DFT-PBE gives HfNb4C2N3 (R3m, #160) a density of electronic states g(E) within roughly 0.2 eV on either side of the Fermi level of 0.329 states/eV per atom.

WC gives CaHfS3 (calcium hafnium sulfide) (P3m1, #156) a calculated electronic band gap of 1.10 eV.

DFT-PBE predicts that In2O3 (C2/m) has a volume of 13.8 Å3/atom. In experiments on In2O3 (R-3c), the volume is 12.61 Å³/atom (diffraction).

rVV10 predicts that w-BN (P63mc) has a volume of 6.0 Å3/atom. Experiment gives BN (F-43m) a volume of 5.91 Å³/atom (diffraction).

DFT-PBE gives Ba3HfZrSnO9 (Amm2, #38) a calculated electronic band gap of 3.56 eV.

AM05 gives TiSiO4 (titanium orthosilicate) (Cmmm, #65) a calculated electronic band gap of 1.01 eV.

DFT-PBEsol predicts that Pb3SiGe4 (P3m1, #156) (+1.5% axial strain in the [1-100] direction) has a lattice parameter along the a axis of 4.361 Å, a lattice constant c of 14.17 Å, a mass per unit volume of 6.755 g cm⁻³, a mean nearest-neighbour distance of 2.573 Å, a d_min(Ge–first shell) of 2.446 Å and a distance from germanium to the furthest atom in its first coordination sphere of 2.700 Å.

DFT (r2SCAN) gives the iron aluminum boride Fe2AlB2 (Cmmm, #65) a calculated electronic band gap of 0.00 eV. Measurements on it find a band gap of 0 eV (metallic, no gap).

DFT-PBEsol gives rutile tin dioxide (P4_2/mnm, #136) (under uniaxial strain of +3% in the [001] direction, other dimensions fixed) a strain energy per atom of 12.89 meV per atom and an axial stress under uniaxial loading (tensile positive) of 10.94 GPa.

DFT-PBEsol gives the barium zirconium oxide BaZr3O6 (R32, #155) a ΔH_f of -2.99 eV atom⁻¹.

WC gives the hafnium nickel silicide HfNi2Si2 (I4/mmm, #139) a density of electronic states g(E) within roughly 0.2 eV on either side of the Fermi level of 0.533 states/eV per atom.

HSE06@PBE predicts that PHF2 (P2_12_12_1, #19) has a calculated minimum direct energy gap of 4.270 eV.

DFT (LDA) predicts that ordered Zr1.5Ti1.5InC (P4mm, #99) has a volume of 16.4 Å3/atom.

revPBE+D3(BJ) predicts that As2S3 (arsenic trisulfide) (C2/m, #12) has a volume of 19.4 Å3/atom. In the lab, As2S3 (P21/c) shows a volume of 23.14 Å³/atom (diffraction).

MACE-MPA-0 (machine-learned potential) gives W4CoAl7 (Imm2) a volume of 14.6 Å3/atom.

r²SCAN+rVV10 predicts that TaTiSe2Te2 (P3m1, #156) (remark: doubtful: it includes the strain energy of another functional's geometry) has a ΔH_f of -0.80 eV atom⁻¹.

PET-MAD-S 1.6 (machine-learned potential) gives the hafnium zirconium tantalum silicide Hf2ZrTaSi4 (Pmmm, #47) (12 GPa) a volume of 15.7 Å3/atom.

PET-OMat-S (machine-learned potential) predicts that ordered Zn0.25Cd0.75O (P-43m, #215) (+1% (111) biaxial strain) has a strain energy per atom of 1.470 meV per atom and an average in-plane stress (σ_xx + σ_yy)/2 (tensile > 0) of 1.513 GPa.

DFT (LDA) gives ordered Si0.5Ge0.25Sn0.25 (P-4m2, #115) (under biaxial strain of +1.5% in the (001) plane, other dimensions fixed) (remark: doubtful: the gap is so narrow that the bands may be crossed or inverted) a calculated minimum direct energy gap of 0.090 eV.

DFT-PBE gives the vanadium selenide V3Se4 (C2/m, #12) (spin polarization neglected) a calculated electronic band gap of 0.00 eV.

DFT-PBEsol predicts that ordered Ge0.25Si0.75 (R3m, #160) has a volume of 20.6 Å3/atom.

MACE-MPA-0 (machine-learned potential) gives γ′-TaCo3 a longitudinal wave velocity of the polycrystalline aggregate of 5.704 km s⁻¹, an aggregate shear-wave velocity V_S of 3.094 km s⁻¹ and a θ_D from elastic constants of 446.5 K.

DFT-PBE predicts that the titanium molybdenum carbide TiMoC (P3m1, #156) (-2.4% (10-10) biaxial strain) has a volume of 12.3 Å3/atom.

DFT (LDA) gives the magnesium manganese selenide Mg2MnSe3 (C2/m, #12) (+1% (100) biaxial strain) a net spin moment of 0.00 μB per atom.

PET-OMat-S (machine-learned potential) gives K2PtC2 (P-3m1) a volume of 24.6 Å3/atom.

DFT-PBEsol gives CdS (cadmium sulfide) (P6_3mc, #186) (at the lattice parameters of CdSe) an elastic stiffness constant C33 of 64.65 GPa, an elastic stiffness constant C44 of 17.21 GPa, a Voigt-Reuss-Hill Poisson ratio ν_VRH of 0.247, a longitudinal wave velocity of the polycrystalline aggregate of 3.686 km s⁻¹, an aggregate shear-wave velocity V_S of 2.137 km s⁻¹ and a θ_D from elastic constants of 231.8 K. Experiment gives unstrained CdS (P63mc) a longitudinal speed of sound of 4.25 km/s (single crystal, low temperature, resonant Brillouin scattering) and a transverse speed of sound of 1.79 km/s. Experiment gives unstrained CdS (hexagonal, P63mc) a C33 of 91.83 GPa (single crystal, 298 K), a C44 of 15.04 GPa (single crystal, constant electric field) and a Poisson's ratio of 0.38 (polycrystal, 293 K). Experiment gives unstrained CdS (wurtzite, P63mc) a Debye temperature of 220 K.

PBE+D3 gives ZnSiN2 (R-3m) an elastic stiffness constant C13 of 91.87 GPa, an elastic stiffness constant C33 of 482.8 GPa, an elastic stiffness constant C44 of 60.50 GPa, a Voigt-Reuss-Hill Poisson ratio ν_VRH of 0.283, a longitudinal wave velocity of the polycrystalline aggregate of 8.301 km s⁻¹ and an aggregate shear-wave velocity V_S of 4.568 km s⁻¹.

DFT-PBEsol gives PdNiGeSi (P4mm, #99) a density of electronic states g(E) within roughly 0.2 eV on either side of the Fermi level of 0.293 states/eV per atom and a mean Fermi velocity ⟨v_F⟩ of 6.549 10⁵ m/s.

MACE-MPA-0+D3(BJ) (machine-learned potential) gives ordered In0.5Sc0.5N (P3m1, #156) (-2% axial strain in the [1-100] direction) a volume of 14.7 Å3/atom.

DFT (LDA) gives Mo3Al (Immm) (+3% shear strain between [010] and [001]) a density of electronic states g(E) within roughly 0.2 eV on either side of the Fermi level of 0.723 states/eV per atom, a mean Fermi velocity ⟨v_F⟩ of 3.906 10⁵ m/s, a strain energy per atom of 3.285 meV per atom and a shear stress component of 2.346 GPa.

DFT-PBE gives ordered Mg0.5Zn0.5O (P3m1, #156) a K_0 of 121 GPa.

DFT (r2SCAN) gives ordered Sn0.25Ge0.75 (P-4m2, #115) a volume of 25.8 Å3/atom.